Computed values

formula & symmetry & expt. & functional & remark & magnetization M [μ_B/atom] \\
\hline
Sm4Fe3GeO12 & R-3 & - & HSE & 4f moments left out & 0.00 \\
Y3Zr7Si8 & P1 & - & r²SCAN & - & 0.00 \\
Rb2LiWCl6 & P4/mmm & - & r2SCAN+U+rVV10 & - & 0.00 \\
KCu3RuSe4 & P2 & - & r²SCAN & - & 0.00 \\
RhAsTe & Pca21 & - & r2SCAN+rVV10 & - & 0.00 \\
Rb2AuSn & Cmcm & - & r²SCAN & - & 0.05 \\
CeMo2Fe10 & Immm & - & r²SCAN & - & 1.74 \\
FePdF5 & C2/c & - & r2SCAN+U & - & 0.00 \\
arsenic(III) sulfide (As2S3) & P4132 & - & r²SCAN & - & 0.00 \\
strontium cobaltite (SrCoO3) & I4/mmm & SrCoO3 (cubic perovskite, Pm-3m): saturation moment per atom 0.5 μB & r2SCAN+U & - & 0.61 \\
FLiBe (Li2BeF4) & Fd-3m & - & GGA-PBEsol & - & 0.00 \\
sodium ferrite (NaFeO2) & Pna21 & NaFeO2 (R-3m): saturation moment per atom 1.25 μB (in a saturating field, pulsed-field magnetization to 25 T) & PBE+U & - & 0.00 \\
Fe3ZrN4 & Pm-3m & - & r²SCAN & - & 0.00 \\
EuAc3O4Se2 & P3m1 & - & r²SCAN & the magnetic order is undecided & 0.60 \\
laitakarite (Bi4Se3) & R-3m & - & r2SCAN+rVV10 & - & 0.00 \\
tantalum pentaiodide (TaI5) & P-1 & - & r2SCAN+rVV10 & - & 0.00 \\
NaNi2BeAs & P4/nmm & - & r2SCAN+rVV10 & the magnetic order is undecided & 0.00 \\
Tl2PdI5Cl & Pc & - & r2SCAN+rVV10 & - & 0.00 \\
W2NiIr4Ga & P4/mmm & - & r²SCAN & - & 0.00 \\
FeBe & P63/mmc & - & r²SCAN & - & 0.00 \\
ScRh3Si2 & P6/mmm & - & GGA-PBE & - & 0.00 \\
TlWF6 & R-3m & - & r²SCAN & the magnetic order is undecided & 0.12 \\
UTa2WC4 & P63/mmc & - & r²SCAN & the magnetic order is undecided & 0.00 \\
Fe2BeGe2 & Pnma & - & r²SCAN & - & 0.00 \\